Calculated properties

According to AM05, Sc<sub>2</sub>In [P6<sub>3</sub>/mmc, #194] has a V/N of 23 Å³ per atom.

According to BLYP, B4AlNSb4 [R3m] has a calculated band gap of 0.0 eV.

According to GLLB-SC, M'-type YTaO<sub>4</sub> has an electron effective mass m* of 2.24 m_0.

When ScAlO3 (perovskite, Pnma) is measured, the density is 4.28 g/cm³. At the GGA-PBEsol level, ScAlO<sub>3</sub> [R32, #155] (ordered, space group R32, 88% unlike pairs) shows a mass density of 3.967 g/cm^3, a mean nearest-neighbor separation of 1.935 Å, an a of 5.058 Å and a lattice constant c of 27.19 Å.

At the r²SCAN level, ordered Ge<sub>0.9</sub>Si<sub>0.1</sub> [R3m, #160] shows a hole eff. mass (directional harmonic avg.) of 0.072 m_0.

As measured, CsPb2Cl5 (I4/mcm) has an optical gap of 4.27 eV (tetragonal layered, optical absorption). At the HSE06@PBE level, CsPb2Cl5 [I4/mcm] shows a calculated band gap of 4.7 eV.

According to rSCAN, ordered In<sub>0.5</sub>Ga<sub>0.25</sub>Al<sub>0.25</sub>N [Pm, #6] has a V/N of 13 Å³ per atom.

According to Stillinger-Weber (force field), ordered Hg<sub>0.5</sub>Zn<sub>0.5</sub>S<sub>0.5</sub>Te<sub>0.5</sub> [P3m1, #156] (pressure: 4.5 GPa) has a minimum optical phonon frequency ω<sub>min</sub> at the Γ point (imaginary modes negative) of 65.38 1/cm.